DFT results

Q: What does PBE give for delta-WN (P-6m2)?
A: The D(E) averaged from about 0.2 eV below to about 0.2 eV above EF is 0.529 states/eV per atom and the average electron speed at the Fermi level is 6.924 10⁵ m/s.

Q: What does PBEsol give for Na3CuO3 (P4_2/mnm) (+1.5% biaxial strain parallel to (110), zero out-of-plane strain)?
A: The mean nearest-neighbour distance is 2.021 Å, the shortest bond length from Cu to its first coordination sphere is 1.828 Å and the longest Cu–neighbour distance in the first coordination sphere is 1.882 Å.

Task: estimate the PBEsol result for Mn2OS (R-3m) ((10-10)-layered antiferromagnetic order).
Answer: net spin moment 0.00 μB/atom

Task: estimate the WC result for K4Cl3Br (R-3m).
Answer: orientationally averaged effective hole mass (harmonic average) 2.127 mₑ

Task: estimate the PBEsol result for Si3Ge3N8 (Pm).
Answer: average volume per atom 11.4 Å3/atom

Q: What does PBEsol give for Co3Ni3Sb2 (P4mm) (uniaxially strained by -0.5% along [100])?
A: The D(E) averaged from about 0.2 eV below to about 0.2 eV above EF is 0.744 states/eV per atom, the degree of spin polarisation around EF is -24.34 %, the largest atomic spin magnetic moment is 0.542 μ_B, the E_strain is 0.214 meV/atom and the uniaxial tensile stress (negative in compression) is -1.115 GPa.

Task: estimate the PBE result for InAlO3 (P6_3/mmc).
Answer: crystallographic density Dx 5.603 g/cm^3, mean nearest-neighbour distance 1.958 Å, cell parameter a 3.286 Å, length of lattice vector c 12.03 Å and mean distance between the O site and its first-shell neighbors 2.061 Å

Task: estimate the PW91 result for a 2D sheet of Al2SeS.
Answer: theoretical band gap 2.06 eV

Q: What does PBE+D3 give for BeCd2ZnSe4 (Pm) (+0.75% (100) biaxial strain)?
A: The orientationally averaged effective hole mass (harmonic average) is 0.276 mₑ.

Q: What does PBEsol give for a 2D sheet of Bi3SbTe6?
A: The theoretical band gap is 0.82 eV.

Q: What does MACE-MPA-0+D3(BJ) (machine-learned potential) give for metatelluric acid (P2_12_12_1) (-1.5% (001) biaxial strain)?
A: The E_strain is 0.721 meV/atom and the average in-plane normal stress (+ tensile, − compressive) is -0.660 GPa.

Task: estimate the PBE result for In2Te3 (Imm2) (+3% uniaxial strain along [001], other dimensions held).
Answer: mean nearest-neighbour distance 2.812 Å, shortest bond length from Te to its first coordination sphere 2.769 Å and longest Te–neighbour distance in the first coordination sphere 2.901 Å

Q: What does LDA give for hexagonal WO3 (P6/mmm) (remark: doubtful: it includes the strain energy of another functional's geometry)?
A: The relative energy E_rel (reference: P4/ncc structure) is 40.83 meV/atom.

Task: estimate the PBE result for Hf3Ti4N7 (R-3m) (at 4 GPa).
Answer: D(E) averaged from about 0.4 eV below to about 0.4 eV above EF 0.376 states/eV per atom

Experimentally, BaFCl (P4/nmm) at ambient pressure has a volume of 23.56 Å³/atom (diffraction).
Task: estimate the PBEsol result for matlockite-type BaFCl (P4/nmm) (at 4.5 GPa).
Answer: average volume per atom 20.8 Å3/atom

Task: estimate the PBEsol0 result for HZO (P2_1/m).
Answer: theoretical band gap 6.61 eV

Q: What does r2SCAN give for La2PbHfO6 (R-3) (at 8 GPa)?
A: The theoretical band gap is 2.34 eV.

Q: What does PBEsol give for Ti3Ta3Al2C4 (P3m1)?
A: The average volume per atom is 12.8 Å3/atom.

Task: estimate the PBE result for HfNbGe2O8 (P-4m2) (at 1.5 GPa).
Answer: D(E) averaged from about 0.4 eV below to about 0.4 eV above EF 0.177 states/eV per atom

Q: What does MACE-MPA-0 (machine-learned potential) give for aluminium niobate (P-4m2) (remark: without LO-TO splitting)?
A: The maximum zone-center phonon frequency (no LO-TO splitting) is 690 cm^-1.

When SiC (P63mc) is measured, the volume is 10.36 Å³/atom (6-layer polytype, diffraction).
Task: estimate the PBE+D3 result for 6H-SiC (P63mc) (started as P63mc).
Answer: average volume per atom 10.4 Å3/atom

Q: What does PET-OMat-S (machine-learned potential) give for Y2Sc3InP6 (Cm)?
A: The isotropic shear modulus μ (Hill approximation) is 48.21 GPa and the Young's modulus E in the Hill approximation is 121.7 GPa.

Q: What does PET-OMAD-S (machine-learned potential) give for TiMoN2 (P-3m1)?
A: The elastic modulus C44 is 209.6 GPa, the Hill-averaged Poisson ratio is 0.244, the longitudinal acoustic velocity (polycrystalline average) is 8.652 km s⁻¹, the transverse acoustic velocity vT in polycrystalline form is 5.035 km s⁻¹ and the elastic-constant Debye temperature TD is 782.1 K.

When unstrained LaAlO3 (rhombohedral perovskite, R-3c) is measured, the band gap is 5.5 eV (single crystal, 300 K, VUV optical absorption).
Task: estimate the GW (G0W0@PBE) result for cubic LaAlO3 (Pm-3m) (+3% uniaxial strain along [001], other dimensions held).
Answer: theoretical band gap 4.30 eV

Experiment gives Ga3AlN4 (alloy, P63mc) a band gap of 3.95 eV (film, 106 nm, 300 K, spectroscopic ellipsometry).
Task: estimate the PBE result for Ga3AlN4 (P-43m) (uniaxially strained by +0.5% along [111]).
Answer: theoretical band gap 2.12 eV

Task: estimate the PW91 result for TiTa2Si6 (C222) (-3% uniaxial strain along [010], other dimensions held).
Answer: D(E) averaged from about 0.2 eV below to about 0.2 eV above EF 0.233 states/eV per atom

As measured, ZnGeN2 (Pna21) has a highest zone-centre phonon of 785.9 cm⁻¹ (single crystal, polarized micro-Raman).
Q: What does PET-OMat-S+D3(BJ) (machine-learned potential) give for zinc germanium nitride (R3m) (remark: without LO-TO splitting)?
A: The maximum zone-center phonon frequency (no LO-TO splitting) is 752 cm^-1.

Q: What does MACE-MPA-0 (machine-learned potential) give for Fe3Co2Pd7 (P-4m2)?
A: The average volume per atom is 14.1 Å3/atom.

Q: What does GFN1-xTB (tight binding) give for Ti3CN2 (C2/m) (-3% (001) biaxial strain)?
A: The average volume per atom is 9.1 Å3/atom.

Q: What does r2SCAN+D3(BJ) give for tungsten triselenide (P6/mmm)?
A: The average volume per atom is 31.8 Å3/atom.

Task: estimate the LDA result for Cr3Pb (Pm-3n) (remark: doubtful).
Answer: lowest ω_opt(Γ) (< 0 if imaginary) 60.63 cm^-1

Q: What does SevenNet-0 (machine-learned potential) give for ZrVCoSi2 (I-4m2)?
A: The enthalpy of formation is -0.71 eV atom⁻¹.